europium iron arsenide (No. 139)
functional: r2SCAN
density of states within about 0.2 eV of the Fermi energy: 0.867 states/eV per atom
spin polarization near EF: -4.18 %
largest atomic spin magnetic moment: 6.730 Bohr magnetons
measured: ordered moment = 6.8 μB (for Eu, in the orthorhombic phase that it takes on cooling)